DFT results

Compound & Space group & Case & expt. & Theory & Remark & Result \\
\hline
rhombohedral LaAlO3 & No. 167 & +2% biaxial strain in the (10-10) plane & unstrained LaAlO3 (perovskite, R-3c): band gap 5.6 eV & CAM-B3LYP & - & computed smallest direct gap 8.639 eV \\
C2H2N6O4 & P21/c & at 3 GPa & - & r2SCAN+D3(BJ) & - & computed smallest direct gap 3.301 eV \\
AlSiO3 & No. 162 & +1.5% biaxial strain in the (0001) plane & - & GGA-PBEsol & - & computed smallest direct gap 4.999 eV \\
stannite-type Cu2HgSiTe4 & - & -2% uniaxial strain along [100] & - & r²SCAN & - & computed smallest direct gap 0.313 eV \\
Sb2Te3 & Fmm2 & - & - & r2SCANh & - & computed smallest direct gap 0.491 eV \\
zircon-type YbAsO4 & - & -3% uniaxial strain along [001] & - & HSE & 4f levels left out & computed smallest direct gap 6.188 eV; hole mass (harmonic mean over directions) 2.551 m_e; energy relative to the unstrained cell 11.20 meV/atom; uniaxial stress, positive in tension -9.564 GPa \\
Cu2ZnSnS4 & I-42m & +1.5% uniaxial strain along [110] & - & HSE & - & computed smallest direct gap 1.266 eV; energy relative to the unstrained cell 0.987 meV/atom; uniaxial stress, positive in tension 1.302 GPa \\
Al2BAs3 & Imm2 & +2.25% shear strain between [001] and [100] & - & GW (G₀W₀@r2SCAN) & - & computed smallest direct gap 1.828 eV \\
GeCl3 & No. 148 & at 3 GPa & - & HSE06+D3 & - & computed smallest direct gap 5.076 eV; median energy of the optical transitions 10.34 eV \\
TiSe2 & No. 12 & - & TiSe2 (P-3c1): band gap 0.11 eV (film, 2 layers, 10 K, ARPES) & HSE & - & computed smallest direct gap 0.894 eV \\
ZrO2 & No. 137 & +1.5% shear strain between [100] and [001] & ZrO2 (tetragonal, P42/nmc): smallest direct gap 5.87 eV (film, nanostructure, 5 nm layers in Al2O3 nanolaminate, Al2O3 absorption subtracted, optical transmission and reflection) & DFT-LDA & - & computed smallest direct gap 4.090 eV \\
Hg3Bi2S2Cl8 & No. 12 & +1.6% biaxial strain in the (100) plane & unstrained Hg3Bi2S2Cl8 (C2/m): optical gap 3.26 eV (at an unstated temperature, by optical measurement) & HSE06@PBE & - & computed smallest direct gap 4.061 eV \\
rhombohedral BiFeO3 & - & +6.75% shear strain between [1-100] and [0001] & unstrained BiFeO3 (perovskite, R3c): ordered moment 3.7 μB (for Fe, neutron diffraction) & HSE & - & computed smallest direct gap 3.391 eV; largest spin moment on one atom 4.114 μB \\
alpha-nitrogen (N) & - & at 8 GPa & N2 (Pa-3): optical gap 8.5 eV (film, 6 K, VUV absorption) & DD-PBE0 & - & computed smallest direct gap 12.09 eV \\
SrRhO6Br & No. 149 & - & - & HSE & doubtful: two programs disagree under PBEsol & computed smallest direct gap 2.915 eV \\
Sr2SnH8 & No. 12 & - & - & revTPSS & - & computed smallest direct gap 3.042 eV \\
NaPbRhH6 & F-43m & - & - & HSE & - & computed smallest direct gap 2.856 eV \\
Pb3SnSeTe2S & No. 25 & - & - & GW (G₀W₀@HSE06) & doubtful: the k-points may have missed a band edge, or a crossing of bands & computed smallest direct gap 0.605 eV \\
BaH4O2Br2 & No. 12 & on the lattice of SrH4O2Br2 & - & GGA-PBEsol & - & computed smallest direct gap 4.994 eV \\
CaGa2Te4 & Cccm & - & - & AM05 & - & computed smallest direct gap 0.502 eV \\
BeMg2Te2Se & No. 8 & - & - & r²SCAN & - & computed smallest direct gap 2.178 eV \\
CdSnO3 & No. 167 & +1% biaxial strain in the (0001) plane & unstrained CdSnO3 (Pnma): optical gap 3.0 eV (at an unstated temperature) & DD-r2SCANH & - & computed smallest direct gap 2.910 eV; median energy of the optical transitions 10.32 eV \\
C9H7N5 & No. 2 & - & - & DD-r2SCANH & - & computed smallest direct gap 6.454 eV \\
TlMgSbBr6 & No. 149 & - & - & HSE & - & computed smallest direct gap 3.493 eV; hole mass (harmonic mean over directions) 1.812 m_e \\
Cd4Zn2S3Te3 & No. 8 & +1% biaxial strain in the (001) plane, other dimensions held & - & HSE & - & computed smallest direct gap 0.996 eV; energy relative to the unstrained cell 1.608 meV/atom; mean in-plane stress, positive in tension 1.149 GPa \\
Mg2Hg3Te5 & No. 119 & - & - & CAM-B3LYP & doubtful: the k-mesh, or the interpolation on it, may be too coarse & computed smallest direct gap 4.051 eV \\
In5AlAs4Sb2 & Pmm2 & +3.6% shear strain between [010] and [100] & - & HSE & - & computed smallest direct gap 0.222 eV \\
gray Se & - & +1.5% shear strain between [0001] and [1-100] & unstrained Se (P3221): smallest direct gap 1.95 eV (at an unstated temperature) & r2SCAN+D3(BJ) & doubtful: it relaxed to a cell whose proportions differ from the given one's by over 8% & computed smallest direct gap 1.236 eV \\
vacancy-ordered double perovskite Rb2PtCl6 & - & -0.5% biaxial strain in the (001) plane & - & GW (G₀W₀@HSE06) & - & computed smallest direct gap 4.760 eV \\
Sn2SiGeO8 & No. 51 & - & - & DD-r2SCANH & - & computed smallest direct gap 4.693 eV \\
SrHfTeO6 & No. 149 & - & - & r2SCAN0 & - & computed smallest direct gap 6.109 eV \\
GaBr2 & No. 12 & - & - & HSE & - & computed smallest direct gap 3.511 eV \\